DFT results

## tetragonal BaTi₂Ir₂ [I4/mmm, No. 139]
PET-OMat-S (machine-learned potential) results
remark: without LO-TO splitting
highest optical phonon frequency at Γ: 274 cm⁻¹

## MgZnCd5Te7 [Cm]
PET-OMat-S (machine-learned potential) results
bulk modulus: 36 GPa

## 3R-molybdenum diselenide, +1% strain applied along the [11̄00] axis
optB86b-vdW results
strain energy per atom: 0.959 meV atom⁻¹
axial stress under uniaxial loading (tensile positive): 1.580 GPa

## rhombohedral YAuF₆ [R3̄, No. 148]
PBEsol results
remark: without LO-TO splitting
highest optical phonon frequency at Γ: 574 cm⁻¹

## trigonal InAl₅As₃Sb₃ [P3m1, No. 156]
SevenNet-l3i5 (machine-learned potential) results
lowest optical-branch frequency at the BZ center (negative for an imaginary mode): 29.62 cm⁻¹

## rhombohedral TaNb₂Au₆ [R3̄m, No. 166], under 2 GPa pressure
PBEsol results
remark: without LO-TO splitting
highest optical phonon frequency at Γ: 194 cm⁻¹

## orthorhombic iridium monoboride (IrB) [Cmcm, No. 63]
r2SCAN results
electronic density of states near the Fermi level (within about 0.2 eV): 0.179 states/eV per atom
Fermi velocity averaged over the Fermi surface: 6.238 10⁵ m/s
ħω_p (directional average): 4.381 eV
direction-averaged resistivity scaling figure of merit (ρ_0λ): 17.36 10⁻¹⁶ Ω m²

## orthorhombic In₄BAs₅ [Imm2, No. 44]
SevenNet-l3i5 (machine-learned potential) results
lowest optical-branch frequency at the BZ center (negative for an imaginary mode): 44.06 cm⁻¹

## hexagonal MoPt₅ [P6̄2m, No. 189]
EAM (force field) results
bulk modulus: 241 GPa

## TaRuAs [F-43m], +3% biaxial strain in the (111) plane
PBEsol+DMFT results
long-time d-shell moment in the paramagnet (maximum over sites): 0.044 Bohr magnetons
highest instantaneous on-site magnetic moment of the d electrons: 1.459 Bohr magnetons

## rhombohedral GaGeBi [R3̄m, No. 166]
PBEsol results
elastic tensor component C33: 90.73 GPa
elastic tensor component C44: 19.97 GPa
ν_H: 0.307
longitudinal sound velocity v_l (polycrystalline): 3.325 km s⁻¹
polycrystalline shear wave velocity: 1.754 km s⁻¹
Θ_D (elastic): 190.7 K

## LaYSn2 [P4/mmm]
rMS-RPBEl results
remark: doubtful
Fermi velocity averaged over the Fermi surface: 3.028 10⁵ m/s

## monoclinic Mg₂CdZnSe₃S [Cm, No. 8]
r2SCAN results
E_f: -1.16 eV/atom

## LaFBr2 [P63/mmc]
LDA results
cell volume per atom: 25.0 A^3/atom

## hexagonal PbZnSSe [P6₃mc, No. 186]
r2SCAN+rVV10 results
unit-cell edge length a: 3.910 Å
unit-cell edge length c: 15.20 Å
D_calc: 6.329 g/cm^3
nearest-neighbor distance averaged over all atoms: 2.509 Å
smallest first-neighbour distance of sulfur: 2.357 Å
maximum distance from S to its first-shell neighbors: 2.357 Å

## monoclinic ZrTiN₂O [C2/m, No. 12]
PBEsol results
theoretical E_g^dir: 0.902 eV

## cubic CmCo₂ [Fd3̄m, No. 227]
LDA results
remark: not the ground state
magnetization M: 2.16 μB per atom

## trigonal CoCuSn₂ [P3̄m1, No. 164]
r2SCAN+rVV10 results
cell volume per atom: 17.3 A^3/atom

## 1T-platinum disulfide [P3̄m1, No. 164], -1.5% isotropic strain within the (101̄0) plane
optB88-vdW results
theoretical E_g^dir: 0.727 eV

## monoclinic Zn₇Se₄S₂Te [Cm, No. 8], +1.8% [001]/[010] shear strain
HSE12s results
theoretical E_g^dir: 1.977 eV

## CaAg3Si2 [P6/mmm]
BEEF-vdW results
electronic density of states near the Fermi level (within about 0.2 eV): 0.458 states/eV per atom

## monoclinic Ag₂Au₂SnPbO₄ [C2, No. 5]
PET-MAD-S 1.6 (machine-learned potential) results
cell volume per atom: 17.3 A^3/atom

## hexagonal MgZnO₂ [P6̄m2, No. 187], +1% isotropic strain within the (101̄0) plane
HSE06 results
theoretical E_g^dir: 3.567 eV
experiment: MgZnO2 (alloy, P63mc): band gap = 4.5 eV (film)

## tetragonal TiTaCd₂ [P4/mmm, No. 123]
MACE-MPA-0 (machine-learned potential) results
bulk modulus: 122 GPa